PET-OMat-S (machine-learned potential) predicts that trigonal Al₂F₉Fe in P3̄m1, #164 (+2% biaxial strain in the (0001) plane) has an atomic volume of 13.2 A^3/atom.
GGA-PBE gives orthorhombic AlGaN₅Sc₃ in Imm2, #44 (+0.75% biaxial strain in the (010) plane) (remark: doubtful) a mean high-frequency relative permittivity of 9.079 and a long-wavelength refractive index n∞ averaged over polarisation directions of 3.013.
GGA-PBE gives Mg4SiGe in P4/mmm (-3% uniaxial strain along [100]) a computed lowest direct bandgap of 0.241 eV.
GGA-PBE predicts that an atomically thin sheet of InSb₃Te₆ (on the lattice of BiSb3Te6) has a computed lowest direct bandgap of 0.812 eV.
In experiments on GeSb4Te7 (amorphous), the optical gap is 0.5 eV (film, optical transmission). GLLB-SC predicts that hexagonal GST-147 (-0.8% biaxial strain in the (0001) plane) has a computed VBM–CBM gap of 0.43 eV.
TPSS predicts that delafossite copper tantalum nitride (remark: doubtful: it includes the strain energy of another functional's geometry) has a formation energy per atom of -0.47 eV per atom.
GGA-PBE predicts that Mn3Co3Pt2 in P-4m2 (+1% uniaxial strain along [001]) has an avg. transverse strain εT of -0.317 %.
GGA-PBEsol predicts that trigonal Ga₂InP₃ in P3m1, #156 (+1% biaxial strain in the (0001) plane) has a me* of 0.08 m₀.
Experiment gives PtSn2 (Fm-3m) a volume of 22.19 Å³/atom (diffraction). DFT-LDA predicts that PtSn2 in P31m has an atomic volume of 21.7 A^3/atom.
HSEsol predicts that orthorhombic CsPbBr3 in Pnma (-1% uniaxial strain along [100]) has a computed lowest direct bandgap of 3.774 eV.
GGA-PBEsol predicts that trigonal SeTe₅Zn₆ in P3m1, #156 (-1% uniaxial strain along [1-100]) has a mh* (harmonic average over directions) of 0.218 m₀, a strain energy of 0.646 meV/atom and a stress along the uniaxial loading direction (positive for tension) of -0.652 GPa.
PET-OMat-S (machine-learned potential) predicts that tetragonal As₃Ga₄P in I4̄2m, #121 (-3% biaxial strain in the (001) plane) has a strain energy of 14.64 meV/atom and an average in-plane normal stress (+ tensile, − compressive) of -3.546 GPa.
r²SCAN gives hexagonal CCrNRu in P6₃mc, #186 a D_calc of 8.101 g/cm³, an average nearest-neighbor distance ⟨dNN⟩ of 1.989 Å, a length of lattice vector a of 2.800 Å, a lattice constant c of 10.81 Å and an avg. NN distance at the Cr site (6 neighbors) of 2.034 Å.
r2SCAN+SOC predicts that monoclinic Ag₈RbY in C2/m, #12 (remark: doubtful: it includes the strain energy of another functional's geometry) has a formation energy per atom of 0.04 eV per atom.
Experiment gives HfO2 (monoclinic, P21/c) at ambient pressure a smallest direct gap of 5.61 eV (powder, 300 K, diffuse reflectance). GW (G0W0@PBE) gives rutile hafnium oxide (at 3 GPa) a computed lowest direct bandgap of 5.506 eV.
PET-OMat-S (machine-learned potential) predicts that Al6SbAs5 in P3m1 has an elastic stiffness constant C44 of 33.01 GPa.
vdW-DF-C09 gives tetragonal FeMnTa₂ in P4/mmm, #123 a DOS near EF (about ±0.2 eV) of 0.660 states/eV per atom, a Fermi velocity averaged over the Fermi surface of 3.697 10⁵ m/s, a spin polarisation near the Fermi level of 57.58 % and a maximum local spin moment of 0.920 μ_B.
DFT-LDA gives monoclinic zirconium titanate (ZrTiO₄) in P2₁, #4 (+3% uniaxial strain along [010]) (remark: doubtful) a mh* (harmonic average over directions) of 1.292 m₀.
MACE-MPA-0 (machine-learned potential) gives monoclinic HfN₂Ti in C2/m, #12 (+1.6% biaxial strain in the (001) plane) a strain energy of 8.063 meV/atom and an average in-plane normal stress (+ tensile, − compressive) of 7.353 GPa.
PW91 gives an atomically thin sheet of magnesium iodide (MgI₂) an electron affinity χ of 2.86 eV.
GGA-PBEsol gives tetragonal K₂NiO₂ in I4/mmm, #139 (-2.4% biaxial strain in the (001) plane) a computed VBM–CBM gap of 0.56 eV.
GGA-PBEsol gives hexagonal cadmium telluride in P6₃mc, #186 (-0.8% biaxial strain in the (0001) plane) a strain energy of 1.147 meV/atom and an average in-plane normal stress (+ tensile, − compressive) of -0.607 GPa.
r2SCAN+D3(BJ)-ATM gives tetragonal copper(I) sulfide (Cu₂S) in P4₃2₁2, #96 (+0.5% uniaxial strain along [110]) a me* of 0.29 m₀.
DFT-LDA predicts that hexagonal Br₃ISr₂ in P6̄m2, #187 has a mh* (harmonic average over directions) of 2.558 m₀.